First-principles data

We ran HSE on KAlSTe (space group I2_12_12_1) and found that its computed electronic band gap is 3.86 eV.
We ran HSE12 on TiTaNiGa5 (space group P4/mmm) (lattice fixed to that of TiTaNiAl5) and found that its computed electronic band gap is 0.00 eV.
We ran HSE on BaMgZn2 (space group R3m) (+2% uniaxial strain parallel to [0001]) and found that its computed electronic band gap is 0.00 eV.
When Ca8Te3SeH8 (space group C2/m) (lattice fixed to that of Sr8Te3SeH8) is calculated with HSE, the computed electronic band gap is 1.92 eV.
We ran optB86b-vdW on SrPbMgH6 (space group P3m1) and found that its computed electronic band gap is 1.58 eV.
When V4C2GaSn (space group P-6m2) is calculated with AM05, the computed electronic band gap is 0.00 eV.
When CeAl (space group Cmcm) is calculated with GGA-PBEsol, the computed electronic band gap is 0.00 eV.
We ran GGA-PBEsol on Co2Sn (space group P6_3/mmc) (lattice fixed to that of Co2Ge) and found that its computed electronic band gap is 0.00 eV.
When Cu2InBS4 (space group I-4) is calculated with DFT-LDA, the computed electronic band gap is 1.11 eV.
We ran DD-RSH-CAM on C4HN5 (space group P2_1/c) (+1% uniaxial strain parallel to [100]) and found that its computed electronic band gap is 7.07 eV.
Measurements on Cd0.75Hg0.25Te (alloy, F-43m) find an optical gap of 1.03 eV (film, electrodeposited, annealed at 300 C, optical absorption). When ordered Cd0.75Hg0.25Te (space group Pmm2) is calculated with GW (G0W0 from HSE06), the computed electronic band gap is 1.17 eV.
When NaCaHfNbO6 (space group F-43m) (lattice fixed to that of NaSrHfNbO6) is calculated with HSE06@PBE, the computed electronic band gap is 4.41 eV.
We ran HSE03 on Ir3GaGe2 (space group P6/mmm) and found that its computed electronic band gap is 0.00 eV.
When Cs2FeF6 (space group P-3m1) (no spin) is calculated with DFT-LDA, the computed electronic band gap is 0.00 eV.
We ran M11 on YNaSn2S4 (space group P2/m) (lattice fixed to that of YAgSn2S4) and found that its computed electronic band gap is 5.39 eV.
We ran HSE12s on Rh4CoSi2 (space group R-3m) (120° spin spiral) and found that its computed electronic band gap is 0.00 eV.
When Ta2Ru3IrCo2 (space group Pmm2) is calculated with GGA-PBEsol, the computed electronic band gap is 0.00 eV.
When HfZrRuCo (space group F-43m) is calculated with HSE, the computed electronic band gap is 0.00 eV.
When Ca4TiN4 (space group P-1) is calculated with HSE, the computed electronic band gap is 2.48 eV.
We ran r²SCAN on Ti2MoGe6 (space group C222) ((001) in-plane biaxial strain of +0.5%) and found that its computed electronic band gap is 0.00 eV.
We ran SCAN+rVV10 on USbBi (space group P4/nmm) and found that its computed electronic band gap is 0.00 eV.
When MgHfTiO5 (space group Cmc2_1) ((001) in-plane biaxial strain of +2.4%) is calculated with r²SCAN, the computed electronic band gap is 3.53 eV.
When Li6WO6 (space group R-3) (lattice fixed to that of Li6UO6) is calculated with HSE, the computed electronic band gap is 4.92 eV.
We ran HSEsol on MnSnS3 (space group P2_1/m) (AFM, alternating (010) planes) and found that its computed electronic band gap is 0.20 eV.
Experimentally, Bi2SeTe2 (kawazulite, rhombohedral tetradymite-type, R-3m) has a band gap of 0.3 eV (single crystal, 295 K, infrared reflectance with Kramers-Kronig analysis). We ran DFT-LDA on Bi2SeTe2 (space group R3m) and found that its computed electronic band gap is 0.41 eV.
Measurements on unstrained W (β, Pm-3n) find a band gap of 0 eV (a metal, no gap). We ran r²SCAN on W (tungsten) (space group Pm-3n) (+2% uniaxial strain parallel to [111]) and found that its computed electronic band gap is 0.00 eV.
We ran PBEsol+DMFT on RuGeO4 (space group Cmmm) and found that its computed electronic band gap is 0.00 eV.
We ran HSE on CoNiRu6 (space group Cmmm) (lattice fixed to that of CoNiCu6) and found that its computed electronic band gap is 0.00 eV.
We ran HSE on Mg2Be2ZnTe5 (space group R3m) (at 2 GPa) and found that its computed electronic band gap is 0.00 eV.
We ran N12 on Ta2Mo4C3 (space group C2/m) (C2/m ordered phase, 50% dissimilar pairs) and found that its computed electronic band gap is 0.00 eV.
When CdAlBr5 (space group Immm) is calculated with GGA-PBEsol, the computed electronic band gap is 0.16 eV.
Measurements on unstrained S (native sulfur, Fddd) find a band gap of 2.6 eV (approximate). When S (sulfur) (space group P3_221) ((11-20) in-plane biaxial strain of +1.5%) is calculated with evGW@r²SCAN, the computed electronic band gap is 4.50 eV.